Q: What does r²SCAN+D3(BJ) give for rhombohedral MoSTe in No. 160 (-2.4% biaxial strain in the (0001) plane, other dimensions held)?
A: The strain energy is 18.36 meV atom⁻¹ and the average in-plane stress (tensile positive) is -5.875 GPa.

Q: What does DFT-PBE give for SrCaFeNbO6 in F-43m (at 20 GPa)?
A: The a-axis length is 7.548 angstrom, the calculated density is 5.752 g/cm^3, the ⟨dNN⟩ is 2.016 angstrom, the smallest first-neighbour distance of calcium is 2.669 angstrom, the longest Ca–neighbour distance in the first coordination sphere is 2.669 angstrom and the volumetric strain is -11.33 %.

Task: estimate the PET-OMAD-S (machine-learned potential) result for Hf3Sn3N8 in R-3m.
Answer: heat of formation -0.8 eV per atom

Q: What does GFN1-xTB (tight binding) give for wurtzite GaP in P63mc?
A: The atomic volume is 23 A^3/atom.
In experiments on GaP (F-43m), the volume is 20.24 Å³/atom (diffraction).

Q: What does DFT (LDA) give for tetragonal WO₃ in No. 129 (-2% biaxial strain in the (001) plane)?
A: The calculated direct gap Eg,dir is 0.544 eV.
In the lab, unstrained WO3 (P21/c) shows a smallest direct gap of 3.5 eV (direct optical gap, photoelectrochemical).

Task: estimate the DFT-PBE result for WGeSiO6 in P2 (+1.5% uniaxial strain along [001]).
Answer: a-axis length 4.698 angstrom, unit-cell parameter b 6.435 angstrom, unit-cell parameter c 5.419 angstrom, calculated density 4.248 g/cm^3, ⟨dNN⟩ 1.706 angstrom and smallest first-neighbour distance of silicon 1.639 angstrom

Task: estimate the DFT-PBE result for B6AlSb7 in Cm (-2.4% uniaxial strain along [100]).
Answer: longest Sb–neighbour distance in the first coordination sphere 2.594 angstrom and average Poisson strain 0.602 %

Task: estimate the vdW-DF-cx result for 1T-TiTe₂ in No. 164.
Answer: calculated band gap 0.0 eV
Experiment gives TiTe2 (P-3m1) a band gap of 0 eV (metallic, no gap).